Simulation summary

* BaCuAs (P63/mmc): HSE06 calculated lowest direct bandgap 0.73 eV
* RuSb2Te (P2_1/c, no. 14): r2SCAN calculated lowest direct bandgap 0.35 eV; vs measured: RuSb2Te (skutterudite, Im-3): band gap 1.2 eV
* Mg6Ca2SrN6 (P-3m1, no. 164): HSE06 calculated lowest direct bandgap 3.10 eV
* CuYTe2 (P6_3mc, no. 186): HSE06+D3 calculated lowest direct bandgap 1.96 eV, density 6.28 g/cm^3, decomposition energy ΔEd (compound minus competing phases) 41 meV atom⁻¹
* GeSiHI (P3m1, no. 156): HSE06 calculated lowest direct bandgap 1.59 eV
* tetragonal ZrOS: HSE06 calculated lowest direct bandgap 1.60 eV, density 5.68 g/cm^3, decomposition energy ΔEd (compound minus competing phases) 27 meV atom⁻¹; vs measured: ZrOS (cubic, P213): density 4.87 g/cm³
* CdCaB8O14 (Pm, no. 6): HSE06 calculated lowest direct bandgap 5.66 eV
* BiSbIBr (C2/m, no. 12): HSE06 calculated lowest direct bandgap 1.15 eV
* OsYNaH6 (F-43m, no. 216): HSE06 calculated lowest direct bandgap 4.15 eV
* Tl2Li2SiO4 (C2, no. 5): r2SCAN calculated lowest direct bandgap 3.47 eV
* Li3YBi2Se2S4 (P-3m1): r2SCAN calculated lowest direct bandgap 1.93 eV
* PbBr2O4 (Fddd): HSE06 calculated lowest direct bandgap 2.75 eV
* SrSbSe2F (P2_1/c, no. 14): HSE06 calculated lowest direct bandgap 1.27 eV
* AlCsH4 (F-43m, no. 216): HSE06 calculated lowest direct bandgap 5.75 eV
* LuLa5F18 (P1, no. 1): HSE06 calculated lowest direct bandgap 9.77 eV
* PbBi2OS3 (P4/nmm): HSE06 calculated lowest direct bandgap 0.39 eV
* CsTl2BiF6 (Pmmm): HSE06 calculated lowest direct bandgap 4.20 eV, density 6.93 g/cm^3, decomposition energy ΔEd (compound minus competing phases) 58 meV atom⁻¹
* LiI (P6_3mc, no. 186): PBEsol calculated lowest direct bandgap 4.32 eV; vs measured: LiI (P63mc): optical gap 6.12 eV (film, exciton spectrum)
* CuLaOSe (P4/nmm, no. 129): HSE06 calculated lowest direct bandgap 2.71 eV; vs measured: band gap 2.8 eV (powder, diffuse reflectance absorption edge)
* NbPaK2O6 (Fm-3m, no. 225): HSE06 calculated lowest direct bandgap 4.32 eV
* SmOI (R-3m, no. 166): HSE06 (remark: 4f levels left out) calculated lowest direct bandgap 3.50 eV
* ScAlH6 (R-3): r2SCAN calculated lowest direct bandgap 2.80 eV
* α-Ga2O3 (R-3c): r2SCAN+rVV10 calculated lowest direct bandgap 3.85 eV; vs measured: smallest direct gap 5.32 eV (corundum)
* Ge5Te4Br2 (Cm, no. 8): HSE06 calculated lowest direct bandgap 0.87 eV